First-principles data

Formula	Space group	System	Functional	Remark	Result	experimental value
InAl3As4	P-43m	+2.25% uniaxial strain along [001], other dimensions held	GW (G0W0 from PBE)	-	theoretical E$_{g}$^dir 1.650 eV	-
orthorhombic Zr$_{4}$Cu$_{4}$HgGe	Cmmm, No. 65	under biaxial strain of +1% in the (010) plane	DFT (PBEsol)	-	near-Fermi-level density of states (DOS, window half-width ≈ 0.2 eV) 0.811 states/eV per atom; energy relative to the unstrained structure 1.956 meV per atom; mean in-plane stress σ$_{∥}$ (positive = tensile) 1.895 GPa	-
GaN	R-3m	-	DFT (PBEsol)	-	shear modulus (VRH average) 93.84 GPa; Hill-averaged Young's modulus 233.1 GPa; elastic stiffness coefficient c$_{11}$ 306.4 GPa; elastic stiffness coefficient c$_{12}$ 89.59 GPa; elastic stiffness coefficient c$_{13}$ 35.85 GPa	GaN (P63mc): shear modulus 123 GPa (isotropic average of measured elastic constants), Young's modulus 290 GPa
RbCl	Pm-3m	-0.5% biaxial strain in the (110) plane	PBEsol+SOC	doubtful	hole conductivity effective mass (directional harmonic mean) 1.377 m₀	-
trigonal TiPI	P3m1, No. 156	-	DFT-LDA	-	effective mass of electrons 0.76 m₀	-
monoclinic SiO$_{2}$	Cc, No. 9	uniaxial strain ∥ [010]: -1.2%	rev-vdW-DF2	-	energy relative to the unstrained structure 0.499 meV per atom; σ (uniaxial, tension positive) -0.491 GPa	-
hexagonal PtCu$_{3}$	P$\bar{6}$m2, No. 187	-	DFT (PBE)	-	near-Fermi-level density of states (DOS, window half-width ≈ 0.2 eV) 0.344 states/eV per atom; average v$_{F}$ 8.415 10⁵ m/s	-
tetragonal CaTiO$_{3}$	P4mm, No. 99	-	r²SCAN+rVV10	doubtful: it relaxed to a cell whose proportions differ from the given one's by over 8%	V/N 12 Å3/atom	CaTiO3 (Pnma): volume 11.18 Å³/atom (298 K, diffraction)
zinc-blende SiGe	-	under biaxial strain of -1.6% in the (001) plane	PET-MAD-S 1.6 (machine-learned potential)	-	V/N 21 Å3/atom	-
trigonal SnSi$_{5}$	P3m1, No. 156	-	PET-OMAD-S (machine-learned potential)	-	elastic stiffness coefficient c$_{44}$ 32.63 GPa	-
monoclinic ZrTiGe$_{2}$	P2/m, No. 10	-	LAK	-	V/N 18 Å3/atom	-
cubic NbMnCoAl	F$\bar{4}$3m, No. 216	(001)-plane biaxial strain: -1.5%, cell clamped out of plane	r2SCAN meta-GGA	without LO-TO splitting	top zone-centre optical mode 361 1/cm	-
tetragonal BaSrNb$_{2}$O$_{6}$	P4/mmm, No. 123	-	DFT (PBEsol)	-	near-Fermi-level density of states (DOS, window half-width ≈ 0.2 eV) 0.249 states/eV per atom	-
rock-salt HfN	-	under biaxial strain of -1.6% in the (001) plane	revPBE	-	near-Fermi-level density of states (DOS, window half-width ≈ 0.2 eV) 0.309 states/eV per atom; average v$_{F}$ 10.63 10⁵ m/s; energy relative to the unstrained structure 12.20 meV per atom; mean in-plane stress σ$_{∥}$ (positive = tensile) -10.80 GPa	-
rhombohedral Zr$_{4}$WC$_{5}$	R$\bar{3}$m, No. 166	-	DFT (PBE)	doubtful: it includes the strain energy of another functional's geometry	ΔE$_{f}$ -0.7 eV/atom	-
orthorhombic Cd$_{2}$ZnO$_{3}$	Immm, No. 71	-	DFT (PBEsol)	doubtful: it includes the strain energy of another functional's geometry	ΔE$_{f}$ -1.2 eV/atom	-
Mo4S3Se4Te	Cm	-0.8% uniaxial strain along [010]	r²SCAN+D3(BJ)	doubtful	effective mass of electrons 0.70 m₀	-
orthorhombic LaN$_{3}$O$_{9}$	C222$_{1}$, No. 20	-	r2SCAN meta-GGA	doubtful	hole conductivity effective mass (directional harmonic mean) 1.324 m₀	-
In3Al2As4P	R3m	-	MACE-MPA-0 (machine-learned potential)	-	bulk elastic modulus 63 GPa	-
orthorhombic AuSn$_{8}$Sb	C222, No. 21	under biaxial strain of +4.5% in the (100) plane	r²SCAN+rVV10	doubtful	near-Fermi-level density of states (DOS, window half-width ≈ 0.2 eV) 0.518 states/eV per atom	-
tetragonal RuIr	P4/mmm, No. 123	same cell size and shape as NbIr	DFT (PBEsol)	-	mean nearest-neighbour distance 2.785 Å; average of the 12 shortest interatomic distances from the Ru site 2.803 Å	-
Pb4HgSnSe6	P-3m1	-	r²SCAN+rVV10	-	hole conductivity effective mass (directional harmonic mean) 0.240 m₀	-
trigonal SnGeSSe$_{3}$	P3m1, No. 156	under biaxial strain of -1.6% in the (0001) plane	PET-OMat-S+D3(BJ) (machine-learned potential)	-	V/N 23 Å3/atom	-
rhombohedral NiAl	R$\bar{3}$m, No. 166	uniaxial strain ∥ [1$\bar{1}$00]: -0.8%	MACE-MPA-0 (machine-learned potential)	-	energy relative to the unstrained structure 0.314 meV per atom; σ (uniaxial, tension positive) -0.992 GPa	-
tetragonal CuSnP$_{2}$	I$\bar{4}$2d, No. 122	-	DFT (PBE)	-	a-axis lattice constant 5.565 Å; lattice parameter c 11.21 Å; D$_{calc}$ 4.669 g/cc; mean nearest-neighbour distance 2.356 Å	-
trigonal GeTaCSn	P3m1, No. 156	-	PET-OMAD-S (machine-learned potential)	-	elastic stiffness coefficient c$_{44}$ 22.77 GPa; VRH Poisson's ratio 0.386; longitudinal wave speed c$_{L}$ in a polycrystal 4.009 km/s; polycrystalline transverse sound velocity 1.729 km/s; Θ$_{D}$ (elastic) 222.1 K	-
TaNbP2	Imm2	-	DFT (PBEsol)	without LO-TO splitting	top zone-centre optical mode 400 1/cm	-
tetragonal LuZnTlC$_{2}$	P$\bar{4}$m2, No. 115	-	SevenNet-0 (machine-learned potential)	-	bulk elastic modulus 82 GPa	-
monoclinic HfSiO$_{4}$	P2$_{1}$/c, No. 14	-	PBE0	-	theoretical E$_{g}$^dir 5.482 eV	-
rhombohedral Co$_{5}$CrO$_{8}$	R$\bar{3}$m, No. 166	-	PBE+U	-	V/N 10 Å3/atom	-
VCo2Al	Fm-3m	-	DFT-LDA	-	V/N 11 Å3/atom	-
NbMo2ReS8	-	atomically thin sheet, isotropic in-plane strain of +2%	DFT (PBEsol)	-	energy relative to the unstrained structure 10.98 meV per atom; mean in-plane stress (σ$_{xx}$ + σ$_{yy}$)/2 (negative in compression) 3.139 N/m	-